ZnGa2GeN4 [I-42m], +3% biaxial strain in the (001) plane by r2SCAN → V/N 11.7 Å³ per atom
RbAgSnCl6 [P312] by HSE06 → V/N 33.0 Å³ per atom
Sc4InAl [P-6m2] by LAK → V/N 22.9 Å³ per atom
Ca2Au3Si [R-3m] by HSE06 → V/N 20.3 Å³ per atom
GaAl3N3As [Cm], pressurized to 4 GPa by HSE06 → V/N 12.9 Å³ per atom
K2GeBr4 [C2/m] by rev-vdW-DF2 → V/N 32.0 Å³ per atom
Mg2ZrS4 [C2/m] by PBEsol → V/N 22.4 Å³ per atom
Be3Cd2Zn2Te7 [R3m] by PBEsol → V/N 27.0 Å³ per atom
Ti3Cu2 [I4/mmm] by rVV10 → V/N 15.1 Å³ per atom
RbMg4Sb3 [P4/mmm], pressurized to 2 GPa by r2SCAN → V/N 29.2 Å³ per atom
D0a NbNi3, under uniaxial strain of +1% in the [010] direction by PBEsol → V/N 12.0 Å³ per atom; vs lab value: unstrained NbNi3 (Pmmn): volume 12.32 Å³/atom (diffraction)
Cd3HgSe4 [I-42m] by r²SCAN0 → V/N 28.6 Å³ per atom